compound	symmetry	case	theory	remark	result	experiment
Ga$_{2}$Zn$_{2}$Al$_{2}$Sr	R$\bar{3}$m	-	PET-OMat-S (machine-learned potential)	-	C44 21.49 GPa; Voigt-Reuss-Hill Poisson ratio ν$_{VRH}$ 0.343; longitudinal acoustic velocity (polycrystalline average) 3.646 km s⁻¹; isotropic aggregate V$_{S}$ 1.781 km s⁻¹; Debye temperature from elastic constants 217.3 K	-
Ni$_{3}$PtFeMn	P4mm	-	AM05	-	DOS near E$_{F}$ (about ±0.4 eV) 1.263 states/eV per atom; spin polarization around the Fermi energy -22.07 %; largest local spin magnetic moment μ$_{spin}$ 3.231 Bohr magnetons	-
Ca4La4IrRu	I4/mmm	+1% biaxial strain in the (001) plane, other dimensions held	PET-OMat-S (machine-learned potential)	without LO-TO splitting	maximum zone-center phonon frequency (no LO-TO splitting) 214 cm^-1	-
Pt$_{2}$PbSrBa$_{2}$O$_{6}$	Cm	-1.6% (010) biaxial strain	DFT-HSE06	-	calculated bandgap energy 1.75 eV	-
ZrLu$_{2}$Mg$_{2}$	I4/mmm	-	rev-vdW-DF2	doubtful: it includes the strain energy of another functional's geometry	formation energy per atom -0.03 eV/atom	-
BiSb3S4TeSe	Cm	-	rVV10	-	bulk elastic modulus 32 GPa	-
zirconium oxide	P4$_{2}$/nmc	-	DFT-PBEsol	without LO-TO splitting	maximum zone-center phonon frequency (no LO-TO splitting) 640 cm^-1	highest zone-centre phonon 648 cm⁻¹ (tetragonal, powder, Raman spectroscopy)
Cu$_{3}$SbS$_{4}$	P$\bar{4}$3m	+2.4% axial strain in the [111] direction	DFT-r2SCAN	-	calculated bandgap energy 0.00 eV	unstrained Cu3SbS4 (famatinite, I-42m): band gap 0.74 eV (298 K)